| crystal | symmetry | experiment | functional | V/N [A^3/atom] |
|---|---|---|---|---|
| calcium niobium oxide (CaNb2O4) | Cmm2, no. 35 | CaNb2O4 (Pbcm): volume 12.55 Å³/atom (diffraction) | r2SCAN meta-GGA | 12.6 |